## WReC (P63/mmc)
r2SCAN results
density: 17.53 g/cm³
energy above competing phases: 281 meV/atom
cohesive energy: 7.55 eV/atom
states at Fermi level: 0.42 per eV per atom

## TaCrCo2As2 (I-42d)
PBE results
volume: 15.1 Å³/atom

## BaFeCuAs2 (P21/c)
r2SCAN results
formation energy: -0.69 eV/atom

## K2PdS2 (Immm)
G0W0 from r²SCAN results
least direct gap by G0W0 from r2SCAN: 3.01 eV
excess of the least direct gap over the band gap by G0W0 from r2SCAN: 0.51 eV

## LiLu2Os3 (P63/mmc), spin-unpolarized
r2SCAN results
density: 15.09 g/cm³
cohesive energy: 6.03 eV/atom
states at Fermi level: 0.74 per eV per atom

## Fe3Co (P4/mmm)
PBE results
density: 8.15 g/cm³
energy above competing phases: -1 meV/atom
cohesive energy: 4.99 eV/atom
states at Fermi level: 0.58 per eV per atom

## Li2CeN2 (P-3m1)
the RPA on formation and cohesion (on PBEsol's orbitals) results
formation energy by the RPA: -1.05 eV per atom

## α-sodium metaaluminate
PBEsol results
calculated least direct gap: 4.92 eV

## NiPd2Cl6 (C2/m)
r²SCAN+U results
largest atomic moment: 1.68 μB
magnetisation: 0.00 T
lead of parallel spins over the best other order: -3 meV per magnetic atom

## MnSbS2Cl (Pnma)
r²SCAN+rVV10 results
net magnetic moment: 0.00 μB/atom

## YTiSeS (P63mc)
PBE results
bulk modulus: 97 GPa

## Be2Al2O5 (C2/m)
r²SCAN0 results
volume: 7.7 Å³/atom

## ilmenite-type nickel titanium oxide, transition: Néel
r²SCAN+U fit to orders, mean field results
mean-field Néel temperature by the fit to orders: 16 K

## NaCaBe2F7 (Pna21)
the Bethe-Salpeter equation (on r²SCAN's bands) results
binding energy of the lowest singlet exciton by the Bethe-Salpeter equation: 1.533 eV
height of the first bright exciton above the lowest singlet: 107 meV
separation of the lowest singlet from the first that isn't dark: 0.000 meV
total oscillator strength of the first bright exciton: 0.24 per nm³
best-polarised oscillator strength of the first bright exciton: 0.7 per nm³
height of the lowest singlet exciton above the lowest triplet: 57.9 meV

## ordered Hf0.5Zr0.5AsBr (Pmm2)
r²SCAN+rVV10 results
net magnetic moment: 0.00 μB/atom

## CaTiO3 (calcium titanium oxide) (R-3)
PBE results
formation energy: -3.11 eV/atom
experimental value: CaTiO3 (perovskite, Pnma): formation enthalpy -1658.5 kJ/mol, or -3.4379 eV/atom (298 K)

## rock-salt strontium telluride
DD-RSH-CAM with spin-orbit coupling results
calculated band gap: 2.68 eV
experimental value: smallest direct gap 3.6 eV (optical spectroscopy)

## TaVGeC (P63mc)
PBE results
net magnetic moment: 0.00 μB/atom

## LiThSi (I4/mmm)
r2SCAN results
calculated band gap: 0.00 eV

## CePtSi2 (P4/nmm)
r2SCAN results
density: 8.06 g/cm³
energy above competing phases: 393 meV/atom
cohesive energy: 5.42 eV/atom
states at Fermi level: 0.65 per eV per atom

## NbOI2 (C2)
rev-vdW-DF2 results
formation energy: -1.36 eV/atom

## Pt2ZnAl (I4/mmm)
r2SCAN results
density: 14.11 g/cm³
energy above competing phases: 21 meV/atom
cohesive energy: 4.96 eV/atom
states at Fermi level: 0.20 per eV per atom

## Ba2LuVO6 (Fm-3m)
HSE06 results
calculated least direct gap: 2.91 eV

## PbAl2O4 (P63)
PBE results
volume: 15.6 Å³/atom
experimental value: PbAl2O4 (P1): volume 14.14 Å³/atom (diffraction)

## MnICl (C2/m)
r²SCAN+U results
largest atomic moment: 4.49 μB
magnetisation: 0.00 T
lead of parallel spins over the best other order: -2 meV per magnetic atom

## LuF3 (lutetium trifluoride) (R-3c)
r²SCAN+U+rVV10 results
net magnetic moment: 0.00 μB/atom

## K3Au3P2 (R-3m)
HSE06 results
calculated least direct gap: 1.63 eV

## K4Cu4Co3S8 (P1)
r2SCAN results
net magnetic moment: 0.26 μB/atom

## BiNiO(AsO4) (P-1)
PBE results
net magnetic moment: 0.00 μB/atom

## CaNiF6 (R-3)
r²SCAN+U results
volume: 12.8 Å³/atom

## MnAuSn2 (P-3m1)
r2SCAN results
volume: 22.0 Å³/atom

## Hf5Bi3N (P63/mcm)
r2SCAN results
volume: 20.3 Å³/atom